Simulation summary

When brannerite-type magnesium metavanadate (C2/m) is calculated with revTPSS, the unit-cell edge length a is 9.288 Å, the unit-cell edge length b is 3.496 Å, the lattice constant c is 6.698 Å and the crystallographic angle β is 113.46 °. When it is measured, a = 9.296, b = 3.5, c = 6.741 Å (monoclinic brannerite-type, powder XRD, on the paper's own axes).
We ran r2SCANh on face-centered cubic platinum and found that its volume is 15 A^3/atom. Measurements on it find a volume of 15.08 Å³/atom (diffraction).
When Heusler Rh₂MnSn is calculated with PBE+D3, the formation energy is -0.4 eV/atom.
We ran r2SCAN0 on CaIrO3 (Cmcm) and found that its computed E_gap is 2.5 eV. As measured, it has a band gap of 0.34 eV (post-perovskite, resistivity).
When kyawthuite (bismuth antimonate) is calculated with rev-vdW-DF2, the unit-cell edge length a is 12.074 Å, the unit-cell edge length b is 4.970 Å, the lattice constant c is 5.519 Å and the crystallographic angle β is 106.08 °. Experimentally, it has b = 4.889 Å (powder XRD, on the paper's own axes).
We ran r2SCAN on Ni3Sn-type lanthanum trialuminide and found that its unit-cell edge length a is 6.740 Å and its lattice constant c is 4.574 Å. As measured, it has a = 6.667, c = 4.616 Å (hexagonal, precipitate in Ti alloy).
When B2 YIr (Pm3̄m) is calculated with rev-vdW-DF2, the volume is 20 A^3/atom. As measured, it has a volume of 19.65 Å³/atom (diffraction).
We ran vdW-DF3-opt2 on Be₃Al₂Si₆O₁₈ beryl and found that its second-order elastic constant C33 is 269 GPa, its second-order elastic constant C44 is 60.3 GPa and its second-order elastic constant C66 is 83.2 GPa. Measurements on it find a C33 of 283.4 GPa (hexagonal, single crystal, 298 K), a C44 of 65 GPa (beryl, single crystal, 298 K) and a C66 of 91 GPa (beryl, single crystal, adiabatic).
When Ga2 Y1 (P6/mmm) is calculated with HSE06+D3, the unit-cell edge length a is 4.140 Å and the lattice constant c is 4.030 Å. Experiment gives it a = 4.197, c = 4.094 Å (polycrystal, powder X-ray diffraction).
When beta-lithium aluminide (Fd3̄m) is calculated with r2SCAN, the volume is 16 A^3/atom.
We ran revPBE+D3 on Ge1 Li2 Pb1 S4 (I4̄2m) and found that its unit-cell edge length a is 6.457 Å and its lattice constant c is 7.622 Å. In the lab, Ge1 Li2 Pb1 S4 (I-42m) shows a = 6.522, c = 7.76 Å.
When dicalcium nitride (R3̄m) is calculated with PBE+D3, the K0 is 38 GPa. Experimentally, it has a bulk modulus of 45 GPa (synchrotron powder XRD in a diamond-anvil cell at room temperature).
We ran vdW-DF3-opt2 on tetraberyllium boride (P4/nmm) and found that its unit-cell edge length a is 3.335 Å and its lattice constant c is 6.988 Å. As measured, it has a = 3.369, c = 7.05 Å (diffraction).
We ran G0W0 from r2SCAN, plus r2SCAN's shift by spin-orbit coupling on SrIn2O4 (Pnma) (on the r2SCAN structure) and found that its computed smallest direct band-gap energy Eg,dir is 3.91 eV. Experimentally, it has a band gap of 3.6 eV (tunnel structure).
When tetraindium tritelluride (Pnnm) is calculated with PBE, the unit-cell edge length a is 13.034 Å, the unit-cell edge length b is 16.050 Å and the lattice constant c is 4.519 Å. In experiments on In4Te3 (Pnnm), a = 12.749 Å (single crystal, single-crystal X-ray diffraction, on the paper's own axes).
When perovskite dysprosium orthoferrite (at the r2SCAN-D3 optimized geometry) is calculated with HSE06 (remark: on the structure from r²SCAN+D3, of the electrons alone, at long wavelengths), the refractive index is 2.23 and the optical anisotropy Δn is 0.0510. Experiment gives it a size of the birefringence of 0.034 (orthorhombic perovskite, at 633 nm).
When Na1 O4 V2 (C2/c) is calculated with HSEsol, the computed E_gap is 1.5 eV.
We ran PBE on molybdenum tribromide (Pmmn) and found that its unit-cell edge length a is 6.127 Å, its unit-cell edge length b is 12.981 Å and its lattice constant c is 7.535 Å. When it is measured, a = 6.06, b = 11.423, c = 6.595 Å (diffraction, on the paper's own axes).
When body-centered cubic niobium is calculated with vdW-DF-cx, the unit-cell edge length a is 3.277 Å. Experiment gives it a = 3.3 Å (293 K, X-ray diffraction).
When Rh3 Sc1 (Pm3̄m) is calculated with LAK, the net spin moment is 0.0 Bohr magnetons per atom.
We ran PBE on γ-cesium lead iodide and found that its unit-cell edge length a is 9.116 Å, its unit-cell edge length b is 12.643 Å and its lattice constant c is 8.732 Å. In the lab, it shows a = 10.434, b = 4.79, c = 17.761 Å (293 K, diffraction, on the paper's own axes).
When rhombohedral antimony telluride (R3̄m) is calculated with PBE+D3, the effective isotropic shear modulus μ is 25.4 GPa, the isotropic Young's modulus is 62.7 GPa, the aggregate Poisson's ratio is 0.233, the second-order elastic constant C11 is 81.5 GPa, the second-order elastic constant C12 is 18.5 GPa and the second-order elastic constant C13 is 26.9 GPa. When Sb2Te3 (R-3m) is measured, the shear modulus is 18 GPa (polycrystal, 300 K, resonant ultrasound) and the Young's modulus is 45 GPa (polycrystal, 300 K, resonant ultrasound).
We ran B3LYP on chalcopyrite copper gallium diselenide (I4̄2d) and found that its effective isotropic shear modulus μ is 30.5 GPa, its isotropic Young's modulus is 77.6 GPa, its aggregate Poisson's ratio is 0.270, its second-order elastic constant C11 is 81.8 GPa, its second-order elastic constant C12 is 42.0 GPa and its second-order elastic constant C13 is 43.9 GPa.
When beta-NaFeO2-type lithium thiogallate is calculated with HSE06+D3, the unit-cell edge length a is 6.462 Å, the unit-cell edge length b is 7.726 Å and the lattice constant c is 6.136 Å. In the lab, it shows a = 6.513, b = 7.863, c = 6.218 Å (orthorhombic Pna21, single crystal, X-ray diffraction, on the paper's own axes).